## CsYbCl3 [R-3m], Rb substituting for Cs, 1 in 7
HISS+SOC results
calculated widest gap in the density of states around E$_F$: 3.026 eV
calculated HOMO-LUMO energy gap ΔE$_{HL}$: 3.026 eV

## rhombohedral NaGeP [R3m, #160], $\mathrm{Ca_{Na}}$ center, 1 in 16
PBEsol+SOC results
calculated widest gap in the density of states around E$_F$: 0.512 eV
calculated HOMO-LUMO energy gap ΔE$_{HL}$: 0.000 eV

## Bi2Al4O9 [Pbam], Sb substituting for Bi, 1 in 4
r2SCAN+D3(BJ)-ATM results
calculated widest gap in the density of states around E$_F$: 3.180 eV
calculated HOMO-LUMO energy gap ΔE$_{HL}$: 3.180 eV

## cubic ordered Mg$_{0.75}$Hg$_{0.25}$S [P$\bar{4}$3m, #215]
HSE06 results
calculated widest gap in the density of states around E$_F$: 2.994 eV
calculated HOMO-LUMO energy gap ΔE$_{HL}$: 2.994 eV

## monoclinic Sc$_2$Ga$_2$GeO$_8$ [C2/m, #12], neutral $\mathrm{V_{O}}$ center (next to 2 Ga and 1 Ge), 26-atom cell
M08-HX results
calculated widest gap in the density of states around E$_F$: 5.271 eV
calculated HOMO-LUMO energy gap ΔE$_{HL}$: 5.271 eV

## tetragonal Zr$_3$GeO$_8$ [I$\bar{4}$2m, #121], $\mathrm{Co_{Ge}}$ center, 1 in 4
r²SCAN results
remark: doubtful
calculated widest gap in the density of states around E$_F$: 1.894 eV

## tetragonal K$_4$RhO$_5$ [I4, #79], $\mathrm{Fe_{Rh}}$ center, 1 in 4
HSE12 results
calculated widest gap in the density of states around E$_F$: 1.783 eV
calculated HOMO-LUMO energy gap ΔE$_{HL}$: 1.783 eV
net μ$_{spin}$ per cell: 13 μ_B
largest local spin magnetic moment μ$_{spin}$: 2.593 μ_B

## Cd5STe4 [Cm]
PBE0@PBE results
calculated widest gap in the density of states around E$_F$: 1.668 eV
calculated HOMO-LUMO energy gap ΔE$_{HL}$: 1.668 eV

## Ca2SnTe3 [C2/m], Pb substituting for Sn, 1 in 5
LDA results
calculated widest gap in the density of states around E$_F$: 1.267 eV
calculated HOMO-LUMO energy gap ΔE$_{HL}$: 1.267 eV

## orthorhombic LaTaO$_4$
DD-r2SCANH results
calculated widest gap in the density of states around E$_F$: 5.725 eV
calculated HOMO-LUMO energy gap ΔE$_{HL}$: 5.725 eV

## monoclinic ordered Sn$_{0.5}$Ge$_{0.1}$Si$_{0.4}$ [Cm, #8], $\mathrm{B_{Si}}$ center (next to 4 Sn), 1 in 12
HSE06 results
calculated widest gap in the density of states around E$_F$: 0.805 eV
calculated HOMO-LUMO energy gap ΔE$_{HL}$: 0.000 eV

## Sr2SnO4 [P42/ncm], Na substituting for Sn, 1 in 4
TPSSh results
calculated widest gap in the density of states around E$_F$: 2.479 eV
net μ$_{spin}$ per cell: 3 μ_B
largest local spin magnetic moment μ$_{spin}$: 0.657 μ_B
experimental value: undoped Sr2SnO4 (Cmce): optical gap = 4.6 eV (roughly, at an unstated temperature, by optical absorption)

## Sr2CoReO6 [P21/c], neutral Re vacancy, 40-atom cell
HSE06 results
remark: not the ground state
calculated widest gap in the density of states around E$_F$: 0.942 eV
calculated HOMO-LUMO energy gap ΔE$_{HL}$: 0.518 eV
net μ$_{spin}$ per cell: 11 μ_B
largest local spin magnetic moment μ$_{spin}$: 2.925 μ_B

## monoclinic SrYAgSe$_3$ [P2$_1$/m, #11], neutral $\mathrm{V_{Sr}}$ center, 24-atom cell
HSE06 results
calculated widest gap in the density of states around E$_F$: 1.672 eV
calculated HOMO-LUMO energy gap ΔE$_{HL}$: 0.000 eV

## monoclinic Sr$_2$ZnNSb [P2$_1$/m, #11], neutral $\mathrm{V_{Sb}}$ center, 30-atom cell
PBEsol results
remark: doubtful: the moment doesn't fit the electron count, so bands are partly filled on this k-mesh
calculated widest gap in the density of states around E$_F$: 0.506 eV
calculated HOMO-LUMO energy gap ΔE$_{HL}$: 0.000 eV

## rhombohedral Ag$_3$SbSe$_3$ [R$\bar{3}$, #148]
HSE06 results
calculated widest gap in the density of states around E$_F$: 1.073 eV
calculated HOMO-LUMO energy gap ΔE$_{HL}$: 1.073 eV

## dreyerite (BiVO$_4$)
HSE06 results
calculated widest gap in the density of states around E$_F$: 3.728 eV
calculated HOMO-LUMO energy gap ΔE$_{HL}$: 3.728 eV

## orthorhombic HfV$_2$MoO$_{10}$ [Pmn2$_1$, #31], $\mathrm{Ga_{Hf}}$ center, 1 in 4
DD-r2SCANH results
calculated widest gap in the density of states around E$_F$: 3.072 eV
calculated HOMO-LUMO energy gap ΔE$_{HL}$: 3.072 eV
net μ$_{spin}$ per cell: 1 μ_B
largest local spin magnetic moment μ$_{spin}$: 0.555 μ_B

## monoclinic RbAuCl$_4$ [C2/c, #15]
HSE06 results
calculated widest gap in the density of states around E$_F$: 3.358 eV
calculated HOMO-LUMO energy gap ΔE$_{HL}$: 3.358 eV
experimental value: optical gap = 2.37 eV (layered ABX4 type, monoclinic, powder absorption spectroscopy)

## tetragonal SbVO$_4$ [I4$_1$md, #109], neutral $\mathrm{Vac_{Sb}}$ center, 24-atom cell
HSE06 results
remark: doubtful
calculated widest gap in the density of states around E$_F$: 1.087 eV

## TiGe3O8 [P2/m], neutral O vacancy (site 4 of 4), 48-atom cell
HSE06 results
calculated widest gap in the density of states around E$_F$: 2.354 eV
calculated HOMO-LUMO energy gap ΔE$_{HL}$: 2.354 eV

## zinc blende ZnS [F$\bar{4}$3m, #216]
PBEsol+SOC results
calculated widest gap in the density of states around E$_F$: 1.991 eV
calculated HOMO-LUMO energy gap ΔE$_{HL}$: 1.991 eV
experimental value: band gap = 3.54 eV (zincblende, 300 K, direct)

## monoclinic Ga2S3 [Cc], Re substituting for Ga (site 2 of 2), 1 in 12
HSE06 results
calculated widest gap in the density of states around E$_F$: 1.662 eV
calculated HOMO-LUMO energy gap ΔE$_{HL}$: 1.662 eV
experimental value: undoped Ga2S3 (Cc): band gap = 3.2 eV

## tetragonal ordered AlP$_{0.25}$As$_{0.25}$Sb$_{0.5}$ [I$\bar{4}$, #82], $\mathrm{Be_{Al}}$ center, 1 in 16
HSE06 results
calculated widest gap in the density of states around E$_F$: 1.620 eV
calculated HOMO-LUMO energy gap ΔE$_{HL}$: 0.000 eV

## CoSb$_2$O$_3$Br$_2$, $\mathrm{Pb_{Sb}}$ center in a sheet, 25% Pb
r2SCAN+rVV10 results
remark: not the ground state
calculated widest gap in the density of states around E$_F$: 0.763 eV
calculated HOMO-LUMO energy gap ΔE$_{HL}$: 0.000 eV

## CdHgTe2 [P3121], neutral Te vacancy, 36-atom cell
mBEEF results
calculated widest gap in the density of states around E$_F$: 1.102 eV
calculated HOMO-LUMO energy gap ΔE$_{HL}$: 1.102 eV

## monoclinic CaSb$_2$F$_{12}$ [C2, #5], neutral $\mathrm{V_{F}}$ center (site 1 of 6), 45-atom cell
HSE06+D3(BJ) results
calculated widest gap in the density of states around E$_F$: 2.915 eV
calculated HOMO-LUMO energy gap ΔE$_{HL}$: 2.138 eV
net μ$_{spin}$ per cell: 1 μ_B
largest local spin magnetic moment μ$_{spin}$: 0.152 μ_B

## Mg2RuH4 [Cmcm], Fe substituting for Ru, 1 in 8
HSE06 results
calculated widest gap in the density of states around E$_F$: 1.669 eV
calculated HOMO-LUMO energy gap ΔE$_{HL}$: 1.669 eV

## triclinic ZnIn$_2$S$_2$Se$_2$ [P1, #1], $\mathrm{As_{S}}$ center (site 2 of 2), 1 in 10
HSE06 results
calculated widest gap in the density of states around E$_F$: 1.381 eV
calculated HOMO-LUMO energy gap ΔE$_{HL}$: 1.381 eV
net μ$_{spin}$ per cell: 1 μ_B
largest local spin magnetic moment μ$_{spin}$: 0.432 μ_B

## cubic RbMgCl$_3$ [Pm$\bar{3}$m, #221]
HSE06 results
calculated widest gap in the density of states around E$_F$: 5.644 eV
calculated HOMO-LUMO energy gap ΔE$_{HL}$: 5.644 eV

## trigonal Cd$_2$Zn$_4$S$_3$Se$_3$ [P3m1, #156]
DD-RSH-CAM results
calculated widest gap in the density of states around E$_F$: 2.216 eV
calculated HOMO-LUMO energy gap ΔE$_{HL}$: 2.216 eV

## orthorhombic AgC$_2$N$_3$ [Pnma, #62]
HSE06 results
calculated widest gap in the density of states around E$_F$: 4.873 eV
calculated HOMO-LUMO energy gap ΔE$_{HL}$: 4.873 eV